DFT results

compound; symmetry; system; theory; result; expt.
zinc-blende BeTe; -; temperature: 900, bands: hse06, carriers: electrons, doping: 19; perturbation theory (r²SCAN); electronic permittivity, as AMSET was given it 6.9; -
wurtzite MgTe; -; (101̄0) surface plane; r²SCAN+rVV10; ionization energy 6.08 eV; -
Rh-Al compound RhAl₃; P6₃/mmc; -; phonons alone in r²SCAN, at 300 K; "mean free path of electrons at 300 K in r2SCAN, with any correction for spin-orbit coupling 21.8 nm; phonon-limited resistivity at 300 K 15.14 μΩ cm"; -
yttrium carbide (Y₄C₅); Pbam; -; r²SCAN; net magnetic moment 0.00 μB/atom; -
technetium carbide (Tc₇C); R3̄; spin-orbit: if heavy; r²SCAN with the coupling to phonons; Sommerfeld coefficient γ in r2SCAN, with any correction for spin-orbit coupling 45.73 mJ/(mol K²); -
SrWSiN4; P63; temperature: 300; Boltzmann equation in r²SCAN; "mean lattice thermal conductivity at 300 K by the Boltzmann equation in r2SCAN 1.57 W/(m K); lattice thermal conductivity in its worst direction at 300 K by the Boltzmann equation in r2SCAN 1.38 W/(m K); ratio of the best direction's lattice thermal conductivity to the worst's at 300 K by the Boltzmann equation in r2SCAN 1.43; mean width of the phonons, as a share of their frequency, in r2SCAN at 300 K 2.3 %; share of the lattice thermal conductivity that is tunnelling between modes at 300 K by the Boltzmann equation in r2SCAN 32.62 %"; -
CaLa2Si2S2; R-3m; -; r²SCAN; volume 23.4 Å³/atom; -
Rb₄NaLu₃Ta₂O₁₂; P2₁2₁2; -; r²SCANh; "electronic permittivity 3.15; lowest optical vibration at Γ 15 cm⁻¹; highest vibration at Γ, with the longitudinal shift 728 cm⁻¹"; -
Fe-Ir compound FeIr₂; Immm; -; r²SCAN; net magnetic moment 0.87 μB/atom; -
magnesium tin oxide (Mg₆SnO₃); P3̄m1; -; r²SCAN; phonon-limited resistivity at 300 K 15.2 μΩ cm; -
barium magnesium antimonide (BaMg₂Sb₂); P3̄m1; temperature: 300, bands: hse06, carriers: electrons, doping: 19; perturbation theory (r²SCAN); electronic permittivity, as AMSET was given it 8.8; -
indium gallium carbide (In₂GaC); P2₁/c; -; r²SCAN; "density 5.98 g/cm³; cohesive energy 3.76 eV/atom; states at Fermi level 0.29 per eV per atom"; -
Mo₃P₂Te₂; R3m; -; r²SCAN+D4; calculated band gap 0.00 eV; -
Hf2CoRhSb2; I-42d; (102) surface, no spin; r²SCAN; surface energy 1.81 J/m2; -
LiAlSi₇As₂; P3̄m1; -; r²SCAN; "density 2.76 g/cm³; energy above competing phases 60 meV/atom; cohesive energy 4.14 eV/atom; states at Fermi level 0.14 per eV per atom"; -
In-Pb compound InPb; I4₁md; -; r²SCAN; formation energy 0.03 eV/atom; InPb (alloy, Fm-3m): formation enthalpy = 2.594 kJ/mol (315 K, liquid tin solution calorimetry)